Computed values

We ran DFT-r2SCAN on Hf2ZrTe3H6 (Cm) and found that its cell volume per atom is 14.0 A^3/atom.
We ran DFT-PBEsol on YScCS (P-3m1, No. 164) and found that its computed electronic band gap is 0.00 eV.
We ran revTPSS on Hf4Sb3AsBi4 (I4mm, No. 107) (remark: doubtful: it includes the strain energy of another functional's geometry) and found that its ΔE_mix vs. P4/nmm HfAsBi and P4/nmm HfSbBi is 20.29 meV/atom.
We ran optB86b-vdW on InGa3Te4I4 (P1, No. 1) and found that its computed electronic band gap is 0.73 eV.
We ran HSE06+D3 on GaSF (R3m, No. 160) (under an applied pressure of 8 GPa) and found that its cell volume per atom is 16.6 A^3/atom.
We ran DFT (LDA) on CuIn (P6_3/mmc, No. 194) (uniaxial strain ε = +1.5% along [1-100]) and found that its cell volume per atom is 17.8 A^3/atom.
When Al3PAs2 (I-4m2, No. 119) (-1% biaxial strain parallel to (001)) is calculated with M05-2X, the computed electronic band gap is 4.03 eV.
We ran HSE12s on SrCa3Ge4 (Cm, No. 8) and found that its computed electronic band gap is 0.00 eV.
We ran DFT-PBEsol on Sr4CdO5 (I4/mmm, No. 139) and found that its electron band mass is 0.44 m₀.
We ran DFT-HSE06 on Rb2ZnCl2Br2 (I4/mmm, No. 139) and found that its computed electronic band gap is 4.10 eV.
We ran DFT-r2SCAN on Sc4SeS5 (Pm) and found that its static εr is 16.1.
We ran DFT-r2SCAN on Zr2CuSn (P4/mmm, No. 123) (remark: without LO-TO splitting) and found that its highest optical phonon frequency at Γ is 244 cm⁻¹.
We ran N12 on ScPt2Zn3 (P6/mmm, No. 191) ((0001) in-plane biaxial strain of +1%, no out-of-plane cell relaxation) and found that its density of states N(E) averaged over approximately EF ± 0.2 eV is 0.584 states/eV per atom, its strain energy per atom is 2.483 meV/atom and its mean in-plane normal stress in the tension-positive convention is 2.803 GPa.
We ran DFT-PBEsol on AgCu (P4/nmm) and found that its heat of formation is 0.06 eV per atom.
When MgCd2S2Te (P3m1, No. 156) (+4.5% biaxial strain parallel to (0001)) is calculated with DFT-HSE06, the cell volume per atom is 29.3 A^3/atom.
We ran DFT-HSE06 on SrPb2SnO (P4/mmm, No. 123) and found that its bulk modulus K is 55 GPa.
We ran GFN1-xTB (tight binding) on Si2GeSn (R3m) (+2.4% biaxial strain in the (0001) plane) and found that its strain energy per atom is 11.33 meV/atom and its mean in-plane normal stress in the tension-positive convention is 2.955 GPa.
We ran DFT-r2SCAN on Sr3Sc2O5S (P4/mmm) (+1.5% biaxial strain in the (001) plane) (remark: without LO-TO splitting) and found that its highest optical phonon frequency at Γ is 745 cm⁻¹.
When LiYS2 (I41/amd) is calculated with DFT (LDA) (remark: without LO-TO splitting), the highest optical phonon frequency at Γ is 301 cm⁻¹.
When Y3Ag4InO8 (R-3m) is calculated with DFT-PBEsol, the electron band mass is 0.55 m₀.
When PrInSe2 (Amm2, No. 38) is calculated with DFT-PBEsol, the cell volume per atom is 24.5 A^3/atom.
We ran HSE06+D3 on Cu2SnBr6 (R-3) and found that its computed electronic band gap is 1.62 eV.
We ran PBEsol+DMFT on ScNiC2 (P4/nmm, No. 129) and found that its computed electronic band gap is 0.00 eV.
When MgSn3O4 (Cmcm, No. 63) is calculated with MACE-MPA-0 (machine-learned potential), the cell volume per atom is 18.3 A^3/atom.
We ran DFT-PBEsol on MgAgAs-type TiPtGe (+1.5% biaxial strain parallel to (110)) and found that its cell volume per atom is 17.5 A^3/atom.
When C15 NbCo2 (Fd-3m, No. 227) (uniaxial strain ε = +1% along [111]) is calculated with DFT (LDA), the cell volume per atom is 12.1 A^3/atom. Experiment gives unstrained NbCo2 (Fd-3m) a volume of 12.95 Å³/atom (diffraction).
When Ca2Ga3Ge (Cm, No. 8) is calculated with PET-OMAD-S (machine-learned potential), the heat of formation is -0.52 eV per atom.
We ran DFT-HSE06 on Mg3Zn2Se2Te3 (R3m, No. 160) ((10-10) in-plane biaxial strain of +3%, no out-of-plane cell relaxation) and found that its computed smallest valence-to-conduction band gap at the same k-point is 1.632 eV.
When Pb3Sn2S2Se3 (R3m, No. 160) is calculated with DFT-HSE06, the cell volume per atom is 27.6 A^3/atom.
When Ni4Au (C2/m, No. 12) is calculated with PET-OMat-S (machine-learned potential), the lowest ω_opt(Γ) (< 0 if imaginary) is 55.01 cm⁻¹.
We ran MACE-MPA-0 (machine-learned potential) on TaNbTe2 (P-62m, No. 189) (remark: doubtful: it relaxed to a cell whose proportions differ from the given one's by over 8%) and found that its cell volume per atom is 20.7 A^3/atom.
When Sn5C3Ge2 (I-4m2, No. 119) is calculated with DFT-r2SCAN, the heat of formation is 0.64 eV per atom.